DFT results

[HSE06] ZrRuAg2 [P4/mmm]: near-Fermi-level density of states (DOS, window half-width ≈ 0.2 eV) = 0.096 states/eV per atom
[r²SCAN] LiNbO3-type TiMgO3 [R3c, No. 161], uniaxially strained by -1% along [0001]: a-axis length = 5.078 Å, lattice constant c = 13.60 Å, D_calc = 3.943 g/cm3, average nearest-neighbor distance = 1.895 Å, minimum first-shell coordination distance d_min of Ti = 1.859 Å, distance from titanium to the furthest atom in its first coordination sphere = 1.859 Å; vs experiment: TiMgO3 (LiNbO3-type, R3c): a = 5.077, c = 13.716 Å (quenched from 21 GPa and 1600 °C, measured at ambient pressure, powder X-ray diffraction); unstrained TiMgO3 (R-3): density = 3.85 g/cm³
[r²SCAN] PbMnTi [P6_3/mmc, No. 194] (remark: doubtful): average volume per atom = 19 A^3/atom
[HISS] PbSn2Ba6Ge3 [C2, No. 5]: calculated bandgap energy = 0.0 eV
[r²SCAN] A15 PtV3: D_calc = 10.56 g/cm3, average nearest-neighbor distance = 2.462 Å, a-axis length = 4.783 Å, average distance from the Pt site to its 12 nearest neighbors = 2.674 Å; vs experiment: a = 4.817 Å (X-ray powder diffraction)
[PBEsol] Rh6TiV [P4/mmm, No. 123]: bulk resistivity at room temperature = 10 μΩ-cm
[r²SCAN] Na2AsPS4 [P1, No. 1], uniaxially strained by +1% along [001]: a-axis length = 5.599 Å, unit-cell parameter b = 5.764 Å, lattice constant c = 6.898 Å, D_calc = 2.476 g/cm3, average nearest-neighbor distance = 2.311 Å, minimum first-shell coordination distance d_min of As = 2.176 Å
[PET-OMat-S (machine-learned potential)] Au4Mg2SeS7 [P1, No. 1]: v_t (polycrystal) = 1.952 km s⁻¹, Debye characteristic temperature from elastic data = 238.6 K
[HISS] Zr2SnS2Se4 [P3m1], -2.4% uniaxial strain along [11-20]: calculated lowest direct band-gap energy E_dir = 1.746 eV
[HISS] Li3VSe2Te2 [Cmm2], on the lattice of Li3NbSe2Te2: calculated lowest direct band-gap energy E_dir = 2.695 eV
[PBEsol] Hf2CaBaO6 [Imm2, No. 44] (remark: without LO-TO splitting): maximum zone-center phonon frequency (no LO-TO splitting) = 794 cm-1
[vdW-DF3-opt1] ScAuS2 [R-3m]: average volume per atom = 22 A^3/atom
[MACE-MPA-0 (machine-learned potential)] Ni4YSi [Cmmm, No. 65]: formation energy from the elements = -0.6 eV per atom
[MACE-MPA-0 (machine-learned potential)] NiMo3 [Cmmm, No. 65]: formation energy from the elements = 0.0 eV per atom
[r²SCAN] PdPtTiY [F-43m, No. 216], lattice parameters set to YScPtPd values: near-Fermi-level density of states (DOS, window half-width ≈ 0.2 eV) = 1.138 states/eV per atom, mean Fermi velocity ⟨v_F⟩ = 3.094 10⁵ m/s
[SevenNet-0 (machine-learned potential)] Hg2Li2PSb [R3m, No. 160] (remark: doubtful: it relaxed to a cell whose proportions differ from the given one's by over 8%): bulk modulus B = 38 GPa
[r2SCAN+D3(BJ)] LuScO2BrCl [Pmm2] (remark: without LO-TO splitting): maximum zone-center phonon frequency (no LO-TO splitting) = 588 cm-1
[r2SCAN+D3(BJ)] GaInSe2 [P3m1, No. 156], shear strain of +1.5% between the [11-20] and [0001] directions (remark: without LO-TO splitting): maximum zone-center phonon frequency (no LO-TO splitting) = 270 cm-1
[r2SCAN-L] C49 TiSi2 [Cmcm, No. 63]: near-Fermi-level density of states (DOS, window half-width ≈ 0.2 eV) = 0.260 states/eV per atom
[MACE-MPA-0 (machine-learned potential)] CoTi2 [I4/mcm, No. 140], lattice parameters set to Zr2Co values (remark: without LO-TO splitting): maximum zone-center phonon frequency (no LO-TO splitting) = 186 cm-1
[HISS] TiHfSi [P4/nmm, No. 129], uniaxially strained by +1.6% along [110]: near-Fermi-level density of states (DOS, window half-width ≈ 0.2 eV) = 0.527 states/eV per atom, energy relative to the unstrained structure = 1.943 meV atom⁻¹, uniaxial stress (tension positive) = 2.797 GPa
[r2SCAN+rVV10] MgCr2O5 [Cmcm], on the lattice of MgV2O5: magnetic moment per atom = 0.5 Bohr magnetons per atom
[evGW0@r2SCAN] In2Zn3Se6 [R3, No. 146]: calculated bandgap energy = 2.1 eV
[r²SCAN] InCu2Mg3 [P4/mmm, No. 123], -1.5% (001) biaxial strain (remark: doubtful: the k-mesh, or the interpolation on it, may be too coarse): a-axis length = 3.052 Å, lattice constant c = 11.18 Å, distance from indium to the furthest atom in its first coordination sphere = 3.212 Å, ε_⊥ (normal to the (001) plane) = 0.990 %